{"formula": "KNbS3", "sg": "#38", "xc": "B3PW91", "remark": "doubtful: the step to a band edge, which was taken from another method's bands, may not hold here", "calculated E_g^dir [eV]": 2.078}
{"formula": "Cs2Li2HfS4", "sg": "#21", "xc": "GW (G₀W₀@HSE06)", "calculated E_g^dir [eV]": 5.668}
{"formula": "CBrAs", "sg": "#160", "xc": "r2SCANh", "calculated E_g^dir [eV]": 4.004}
{"formula": "CO2", "sg": "#60", "case": "at a pressure of 1.5 GPa", "xc": "LDA", "calculated E_g^dir [eV]": 6.442}
{"formula": "CsAuTe", "sg": "#63", "xc": "r2SCANh", "calculated E_g^dir [eV]": 2.708}
{"formula": "zinc-blende CdS", "xc": "PBEsol", "calculated E_g^dir [eV]": 1.007, "experiment": "band gap 2.42 eV (sphalerite, 298 K)"}
{"formula": "rock-salt YN", "case": "ε_[001] = -0.75%, uniaxial", "xc": "QSGW", "calculated E_g^dir [eV]": 1.817, "experiment": "unstrained YN (Fm-3m): smallest direct gap 1.45 eV (powder, optical absorption edge)"}
{"formula": "36H-SiC", "case": "(0001)-plane biaxial strain: -2.25%, cell clamped out of plane", "xc": "LDA", "calculated E_g^dir [eV]": 2.877, "experiment": "unstrained SiC (cubic, F-43m): smallest direct gap 6.0 eV (300 K)"}
{"formula": "Pb4SSe2Te", "sg": "#12", "case": "(001) in-plane biaxial strain of +1.5%", "xc": "r2SCAN", "calculated E_g^dir [eV]": 0.833}
{"formula": "Pb2ZrSnO6", "sg": "#25", "case": "(001) in-plane biaxial strain of +2%", "xc": "HSE06", "calculated E_g^dir [eV]": 3.873, "E_strain [meV atom⁻¹]": 9.825, "mean in-plane stress (negative in compression) [GPa]": 5.420}
{"formula": "Al5Ga2P6As", "sg": "#160", "case": "at a pressure of 4 GPa", "xc": "HSE06", "calculated E_g^dir [eV]": 2.949}
{"formula": "rhombohedral perovskite BiAlO3", "case": "ε_[11-20] = +2.4%, uniaxial", "xc": "HSE06", "calculated E_g^dir [eV]": 4.018, "hole effective mass (harmonic mean over directions) [m_e]": 1.362, "E_strain [meV atom⁻¹]": 3.685, "σ_uniaxial (tensile > 0) [GPa]": 4.584}
{"formula": "C20H10N4S2", "sg": "#2", "case": "at a pressure of 1 GPa", "xc": "HSE06+D3(BJ)", "remark": "doubtful: the cell isn't fully relaxed", "calculated E_g^dir [eV]": 1.387}
{"formula": "AuCuS", "sg": "#63", "xc": "SOGGA11", "remark": "doubtful: the gap is so narrow that the bands may be crossed or inverted", "calculated E_g^dir [eV]": 0.460}
{"formula": "NaTaO2", "sg": "P63/mmc", "xc": "mTASK", "calculated E_g^dir [eV]": 2.393}
{"formula": "TlInF6", "sg": "R-3", "xc": "PBEsol", "calculated E_g^dir [eV]": 2.828}
{"formula": "Sc3AlO6", "sg": "#146", "xc": "HSE06", "calculated E_g^dir [eV]": 6.348, "median of the optical transition energies [eV]": 10.17}
{"formula": "C6Cl8O4", "sg": "#2", "case": "at a pressure of 3 GPa", "xc": "HSE06+D3", "calculated E_g^dir [eV]": 3.437}
{"formula": "Sr6N2BiAs", "sg": "#225", "xc": "mBJ", "calculated E_g^dir [eV]": 1.005}
{"formula": "HRhS2", "sg": "#31", "xc": "sX-LDA", "calculated E_g^dir [eV]": 1.554}
{"formula": "MgZn2O3", "sg": "#156", "xc": "GW (G₀W₀@HSE06)", "calculated E_g^dir [eV]": 3.718, "experiment": "MgZn2O3 (alloy, P63mc): band gap 3.99 eV (film, optical transmission)"}
{"formula": "SrCuSeF", "sg": "#129", "xc": "r2SCAN", "calculated E_g^dir [eV]": 1.760, "experiment": "SrCuSeF (P4/nmm): optical gap 2.8 eV (at an unstated temperature, by optical transmission, on a film)"}
{"formula": "In2GaBNP3", "sg": "#1", "case": "(010) in-plane biaxial strain of +1%", "xc": "r2SCAN", "calculated E_g^dir [eV]": 0.427}
{"formula": "α-CF4", "case": "at a pressure of 2 GPa", "xc": "r2SCAN0", "calculated E_g^dir [eV]": 13.72}